Computed values

Compound	Space group	Case	Method	Remark	Result	experiment
chromium antimony triselenide (CrSbSe₃)	Pnma	-	r2SCAN+rVV10	-	max. atomic moment 2.91 Bohr magnetons; magnetic polarization J 0.30 T; min(E_non-FM) − EFM 2 meV per magnetic atom	saturation moment per atom 0.6 μB (polycrystal, saturation magnetisation by VSM at 1.8 K)
In3 Li1	Pnma	(100)-oriented surface	DFT-r2SCAN	-	surface formation energy 0.3 J/m2	-
Cs3 I1 O3 Te1	P3	-	DFT-r2SCAN	-	bulk modulus B 7 GPa	-
Ba1 Mg2 Sb2	P3̄m1	(011̄1)-oriented surface	DFT-r2SCAN	-	valence band maximum below the vacuum level 3.9 eV	-
CsGaPo2	C2/c	-	r2SCAN+rVV10	-	E_f -0.7 eV per atom	-
K2CoO3	Cmcm	-	r2SCAN+U	-	net magnetization 0.0 μB/atom	-
AgMnSbO4F2	P-1	-	r2SCAN+U+rVV10	the magnetic order is undecided	max. atomic moment 2.74 Bohr magnetons; magnetic polarization J 0.34 T; magnitude of the spin polarisation P at the Fermi energy 79 %; min(E_non-FM) − EFM 0.0 meV per magnetic atom	-
As2 Sn1 Sr1	P2₁/m	-	the learned potential PET-MAD, at its own relaxed structure and not DFT's	-	V0 (MLIP-relaxed structure) 27.58 Å3/atom; formation energy from a machine learning potential at its own optimized geometries -0.546 eV per atom; MLIP energy above competing phases (MLIP-relaxed structures) 202 meV atom⁻¹	-
FeGa2Ge	Cmc21	-	DFT-r2SCAN	the magnetic order is undecided	max. atomic moment 1.45 Bohr magnetons; magnetic polarization J 0.00 T; magnitude of the spin polarisation P at the Fermi energy 0.00 %	-
Al1 Bi1 K1	P2₁/m	-	DFT-r2SCAN	-	E_f -0.3 eV per atom	-
Bi	Cmce	-	r2SCAN+rVV10	-	net magnetization 0.0 μB/atom	-
lithium manganese(III) oxide (LiMnO₂)	I4₁/a	-	r2SCAN+U	-	max. atomic moment 3.36 Bohr magnetons; magnetic polarization J 0.00 T; min(E_non-FM) − EFM -25 meV per magnetic atom	LiMnO2 (Pmmn): ordered moment 3.69 μB (for Mn, at 11 K, by neutron diffraction, on a powder)